First-principles data

orthorhombic PrFeO3; r²SCAN+U; formation energy per atom: -2.8 eV per atom [measured: formation enthalpy -1365 kJ/mol (compiled experimental thermochemistry)]
Ni6BP2 (P-62m), compare: mixture; BEEF-vdW; BEEF-vdW formation energy: -0.423 eV per atom; Bayesian error estimate for the energy of formation (BEEF-vdW): 0.119 eV per atom; ensemble spread of the energy of decomposition into competing phases: 46 meV atom⁻¹; fraction of the ensemble in which it is lower in energy than the mixture of competing phases: 80 %
Cd4SbI5 (Cm); HSE06 hybrid DFT; calculated smallest direct band-gap energy E_g,dir: 2.37 eV
PtVO4 (I41md); r²SCAN+rVV10; V/N: 10 Å3/atom
LiBO2 (I-42d); HSE06 hybrid DFT; calculated VBM–CBM gap: 9.2 eV [measured: LiBO2 (P21/c): optical gap 7.56 eV (vacuum-UV transmission cutoff)]
PdSeS (P212121); rev-vdW-DF2; formation energy per atom: -0.3 eV per atom
RbBi2BrF6 (C2/m); r²SCAN+rVV10; density: 6.51 g cm⁻³; decomposition energy ΔE_d (compound minus competing phases): 24 meV atom⁻¹; atomisation energy per atom: 3.79 eV per atom
pre-perovskite PbTiO3 (I4/m); r2SCAN meta-GGA; magnetization M: 0.0 μB per atom
MgCoFeO4 (Imma); HSE06 hybrid DFT; calculated smallest direct band-gap energy E_g,dir: 2.10 eV; density: 4.68 g cm⁻³; decomposition energy ΔE_d (compound minus competing phases): 70 meV atom⁻¹
CsClO3 (R3m); HSE06 hybrid DFT; formation energy per atom: -0.7 eV per atom [measured: formation enthalpy -395.8 kJ/mol (single crystal, 298 K)]
Ba2YGaTe5 (Cmc21); HSE06 hybrid DFT; calculated VBM–CBM gap: 1.1 eV [measured: band gap 1.08 eV (powder, diffuse reflectance)]
Fe5GeB2 (I4/mcm); r2SCAN meta-GGA; magnetization M: 1.5 μB per atom